How well do first-principles methods describe K2MoOCl5 (Pnma)?

Volume: lab: 25.21 Å³/atom (diffraction) | calculated: r2SCAN+U+rVV10 24.31 Å³/atom; r2SCAN+rVV10 24.24 Å³/atom